Simulation summary

formula  space group  system  method  remark  result  expt.
Zn3HgSTe3  Amm2  neutral Zn_Hg center, 32-atom supercell  HSE06 hybrid DFT  -  computed largest energy gap near the Fermi level 1.060 eV; computed energy separation between the highest filled and lowest empty states 1.060 eV  -
NbOsSb  F-43m  neutral Os vacancy, 24-atom cell  r2SCAN meta-GGA  doubtful: the moment doesn't fit the electron count, so bands are partly filled on this k-mesh  computed largest energy gap near the Fermi level 0.477 eV; computed energy separation between the highest filled and lowest empty states 0.000 eV  -
Al2InB3N6  Cm  neutral V_Al center (4-fold site), 36-atom supercell  PBEsol+SOC  doubtful: the moment doesn't fit the electron count, so bands are partly filled on this k-mesh  computed largest energy gap near the Fermi level 1.486 eV; computed energy separation between the highest filled and lowest empty states 0.000 eV  -
MnS  I-4m2  -  HSE06 hybrid DFT  -  computed largest energy gap near the Fermi level 3.547 eV; computed energy separation between the highest filled and lowest empty states 3.547 eV; maximum spin magnetic moment on a single atom 4.439 Bohr magnetons  MnS (α, Fm-3m): ordered moment = 5 μB (for Mn, 4.2 K)
Zn4Mg2Se3Te3  Cm  -  r2SCAN meta-GGA  -  computed largest energy gap near the Fermi level 1.788 eV; computed energy separation between the highest filled and lowest empty states 1.788 eV  -
ordered In0.25Ga0.75Sb  Pm  -  HSE06 hybrid DFT  -  computed largest energy gap near the Fermi level 0.263 eV; computed energy separation between the highest filled and lowest empty states 0.263 eV  In0.25Ga0.75Sb (alloy, F-43m): band gap = 0.5 eV (polycrystal, 300 K, electrical and optical)
Sr3CaO4  Pm-3m  neutral Ca-on-Sr antisite, 32-atom cell  HSE06 hybrid DFT  -  computed largest energy gap near the Fermi level 4.882 eV; computed energy separation between the highest filled and lowest empty states 4.882 eV  -
Sb6SeTe8  P3m1  I_Te center (site 7 of 8), 1 out of 32  AK13  -  computed largest energy gap near the Fermi level 0.359 eV; computed energy separation between the highest filled and lowest empty states 0.000 eV  -
SnSr2O4  P42/ncm  -  DD-r2SCANH  -  computed largest energy gap near the Fermi level 5.960 eV; computed energy separation between the highest filled and lowest empty states 5.960 eV  SnSr2O4 (Cmce): optical gap = 4.6 eV (roughly, at an unstated temperature, by optical absorption)
InGaAl4Sb6  Pm  Pb substituting for In, 1 in 4  DFT-LDA  -  computed largest energy gap near the Fermi level 0.211 eV; computed energy separation between the highest filled and lowest empty states 0.000 eV  -
HfIn2MgO6  R3  neutral V_In center (site 1 of 2), 40-atom supercell  N12-SX  -  computed largest energy gap near the Fermi level 2.245 eV; computed energy separation between the highest filled and lowest empty states 1.864 eV; net μ_spin per cell 3 Bohr magnetons; maximum spin magnetic moment on a single atom 0.635 Bohr magnetons  -
PbSrNa2Cl6  R3  neutral Na_Sr center, 40-atom supercell  HSE06 hybrid DFT  -  computed largest energy gap near the Fermi level 4.993 eV; computed energy separation between the highest filled and lowest empty states 0.000 eV; net μ_spin per cell 1 Bohr magnetons; maximum spin magnetic moment on a single atom 0.079 Bohr magnetons  -
SnSSe  P63mc  -  DFT-LDA  -  computed largest energy gap near the Fermi level 0.373 eV; computed energy separation between the highest filled and lowest empty states 0.373 eV  SnSSe (alloy, P-3m1): band gap = 1.59 eV (nanostructure, diffuse reflectance)
Cs2GeClBr5  I4mm  Sn_Ge center, 1 out of 4  RS-DDH  doubtful  computed largest energy gap near the Fermi level 3.109 eV  -
K2Zn3O4  C2/c  neutral H interstitial, 36-atom cell  GGA-PBEsol  -  computed largest energy gap near the Fermi level 1.387 eV; computed energy separation between the highest filled and lowest empty states 0.000 eV  -
HMnCl3  -  Cu_Mn center in a sheet, 1 out of 6  GGA-PBEsol  not the ground state  computed largest energy gap near the Fermi level 1.294 eV; computed energy separation between the highest filled and lowest empty states 0.000 eV  -
ZnCd2MgO4  C2/m  Hg_Cd center, 1 out of 8  r2SCAN meta-GGA  -  computed largest energy gap near the Fermi level 0.850 eV; computed energy separation between the highest filled and lowest empty states 0.850 eV  -
HfLi2Cs2Se4  C222  -  N12  -  computed largest energy gap near the Fermi level 2.715 eV; computed energy separation between the highest filled and lowest empty states 2.715 eV  -
Pb7S3Se2Te2  P1  Cl_Se center (site 1 of 2), 1 out of 4  r2SCAN meta-GGA  -  computed largest energy gap near the Fermi level 0.657 eV; computed energy separation between the highest filled and lowest empty states 0.000 eV  -
wurtz-stannite CdAg2SiS4  -  -  HSE06 hybrid DFT  -  computed largest energy gap near the Fermi level 2.236 eV; computed energy separation between the highest filled and lowest empty states 2.236 eV  band gap = 2.56 eV (powder, diffuse reflectance)
HgTe  P3221  Mn substituting for Hg, 1 in 12  HSE06 hybrid DFT  -  computed largest energy gap near the Fermi level 1.243 eV; computed energy separation between the highest filled and lowest empty states 1.243 eV; net μ_spin per cell 5 Bohr magnetons; maximum spin magnetic moment on a single atom 4.646 Bohr magnetons  undoped HgTe (phase not stated): band gap = 0.0 eV (zero-gap material)
HfSeTe  -  sheet  r2SCAN meta-GGA  -  computed largest energy gap near the Fermi level 0.209 eV; computed energy separation between the highest filled and lowest empty states 0.209 eV  -
Ni3Mg2O8  C2/m  Rh_Ni center (site 1 of 2), 1 out of 6  HSE06 hybrid DFT  -  computed largest energy gap near the Fermi level 1.853 eV; computed energy separation between the highest filled and lowest empty states 1.853 eV; net μ_spin per cell 1 Bohr magnetons; maximum spin magnetic moment on a single atom 0.645 Bohr magnetons  -
Bi2Ge3O9  P63/m  As_O center (next to 1 Ge), 1 out of 18  r2SCAN+D3(BJ)-ATM  doubtful  computed largest energy gap near the Fermi level 1.516 eV  -